cubic perovskite BaRuO3 [Pm-3m]
functional: hybrid DFT (HSE06)
remark: doubtful
largest spin moment on one atom: 1.107 μB

trigonal Cu2CoAl [No. 156], keeping the Ir2CoAl lattice
functional: revTPSS
remark: doubtful
largest spin moment on one atom: 1.344 μB

rhombohedral Cr3MnSi4 [No. 146]
functional: LAK
remark: doubtful
largest spin moment on one atom: 2.084 μB

orthorhombic CaFeOS [No. 36], biaxially strained by -1.5% in the (001) plane
functional: MS2
largest spin moment on one atom: 3.208 μB

monoclinic MnPS3 [No. 12], biaxially strained by +0.8% in the (001) plane
functional: rev-vdW-DF2
largest spin moment on one atom: 4.170 μB
energy relative to the unstrained cell: 0.910 meV/atom
mean in-plane stress, positive in tension: 1.027 GPa
observed: unstrained MnPS3 (C2/m): ordered moment = 4.43 μB (for Mn, by neutron diffraction)

trigonal NiBr2 [No. 164], initial structure: 1T (octahedral)
functional: rev-vdW-DF2
largest spin moment on one atom: 1.346 μB
observed: NiBr2 (R-3m): ordered moment = 2 μB (for Ni)

tetragonal Mn3Co9O16 [No. 115]
functional: PBE+U
largest spin moment on one atom: 4.510 μB

monoclinic SrBi2Ni2O7 [No. 5]
functional: DFT (r2SCAN)
largest spin moment on one atom: 1.860 μB